Calculated properties

1. GdScO$_3$ in #62: r2SCAN elongation of the Wulff polyhedron 1.066, Wulff shape flatness 1.03, mean surface energy of the equilibrium morphology 1.37 J/m2, E$_f$ of a 5 nm nanoparticle -3.659 eV per atom
2. In$_3$GaSb$_4$ in #121: r2SCAN+rVV10 theoretical minimum direct band gap 0.16 eV, theoretical electronic band gap E$_g$ with SOC included 0.00 eV
3. tetragonal LiInO$_2$: r2SCAN+rVV10 bulk modulus B$_0$ 113 GPa
4. NiZr$_4$O$_3$(PO$_4$)(P$_2$O$_7$)$_3$ in #1: r2SCAN density ρ 2.98 g/cm3, energy relative to competing phases 102 meV/atom, cohesive energy (E$_{coh}$) 5.88 eV per atom
5. kesterite Cu$_2$BeSnSe$_4$, H interstitial defect: r2SCAN, against HSE06's band edges donor transition level below the conduction band minimum 0.13 eV, depth of the defect's deepest level from the nearer band edge 0.13 eV, acceptor level above the VBM 1.07 eV, formation energy of H_i⁺ at the VBM 1.06 eV
6. SrInBi in #129: r2SCAN+rVV10 bulk modulus B$_0$ 25 GPa
7. cubic BaSnO$_3$ in #221: HSE06 theoretical minimum direct band gap 3.08 eV, theoretical electronic band gap E$_g$ with SOC included 2.64 eV; vs lab value: smallest direct gap 3.5 eV (single crystal, onset of direct absorption, approximate, ellipsometry), band gap 3.15 eV (powder, diffuse reflectance)
8. MgZn2-type ZrRu$_2$, (20$\bar{2}$1) face: r2SCAN surface energy γ 2.57 J/m2
9. Mn2Fe4GeSi in R-3m, (01-18) surface: r2SCAN work function Φ 4.51 eV
10. CdGa$_4$Sb$_4$Se in #160: r2SCAN density ρ 5.51 g/cm3, energy relative to competing phases 7 meV/atom, cohesive energy (E$_{coh}$) 2.84 eV per atom
11. Mg2GeSiN4 in Pmn21, interstitial Ag: the study of a defect (r2SCAN, against HSE06's band edges) E$_{form}$ (mid-gap Fermi level, growth conditions favoring the defect) 5.76 eV, Ag_i formation energy (E$_F$ at midgap, elemental Ag reference) 5.76 eV
12. NiSnF$_4$ in #2: HSE06 (on a learned potential's structures, which DFT didn't relax again where its forces were small, with any size correction from that potential's own relaxations, and in HSE06's lattice) HSE06 migration energy for vacancy-mediated F diffusion along the most favorable pathway 0.43 eV
13. Ca$_2$Sb$_2$O$_7$ in #227, (211) face: r2SCAN+rVV10 (remark: may be polar) surface energy γ 1.99 J/m2
14. WNi$_3$ in #59, (001) face, spin polarisation off: r2SCAN surface energy γ 2.51 J/m2
15. Pt$_5$CdSi in #123, (113) face: r2SCAN surface energy γ 1.64 J/m2
16. HfZrC$_2$ in #123, dilute solid solution of palladium: r2SCAN enthalpy of solution of Pd substituting for C 2.47 eV, enthalpy of solution of Pd substituting for C at the solubility limit 3.36 eV, change in supercell volume on replacing one carbon atom with palladium 15.1 Å^3